Comparing methods with experiment: Young's modulus

D011 NiAl3
- calculated, DFT-PBEsol: 179 GPa
- calculated, DFT-r2SCAN: 185 GPa
- measured: 143 GPa
- measured: 138 GPa (single crystal, whisker, along its axis, median)

panichiite ((NH4)2SnCl6)
- calculated, r2SCAN+rVV10: 18.2 GPa
- measured: 21.2 GPa (292 K, Hill average of single-crystal elastic constants)

fcc Ir
- calculated, DFT-PBE: 548.8 GPa
- calculated, DFT (LDA): 622 GPa
- calculated, OFR2: 588 GPa
- calculated, DFT-HSE06: 646 GPa
- calculated, DFT-r2SCAN: 593 GPa
- measured: 517 GPa
- measured: 527 GPa (dynamic)

UB4 (P4/mbm)
- calculated, DFT-r2SCAN: 423 GPa
- measured: 440 GPa (ThB4 type)
- measured: 441.3 GPa (293 K)

epsilon-FeSi (P213)
- calculated, DFT-PBE: 345.1 GPa
- calculated, PBE0: 301 GPa
- calculated, DFT-r2SCAN: 328 GPa
- calculated, DFT-PBEsol: 372.8 GPa
- calculated, DFT-HSE06: 288 GPa
- measured: 310 GPa
- measured: 312 GPa (polycrystal, 273 K, flexural resonance)

manganosite (MnO)
- calculated, DFT-r2SCAN: 165 GPa
- calculated, r2SCAN+U: 179 GPa
- measured: 176 GPa (polycrystal, 298 K)
- measured: 173 GPa (cubic, polycrystal, 293 K)

gahnite (ZnAl2O4)
- calculated, DFT-HSE06: 283 GPa
- calculated, DFT-PBE: 253.7 GPa
- calculated, DFT-PBEsol: 265 GPa
- calculated, DFT (LDA): 284 GPa
- calculated, PBE0: 283 GPa
- measured: 282 GPa (polycrystal)
- measured: 242 GPa (spinel, ceramic, fully dense)
- measured: 230 GPa (ceramic)

fcc Ar
- calculated, rVV10: 6.02 GPa
- calculated, DFT (LDA): 8.56 GPa
- calculated, PET-OMat-S+D3(BJ) (machine-learned potential): 3.79 GPa
- calculated, PET-OMAD-S+D3(BJ) (machine-learned potential): 4.08 GPa
- calculated, rev-vdW-DF2: 4.99 GPa
- measured: 2.6 GPa (solid, 76.8 K, Hill average of single-crystal elastic constants)
- measured: 3.5 GPa (solid, 0 K)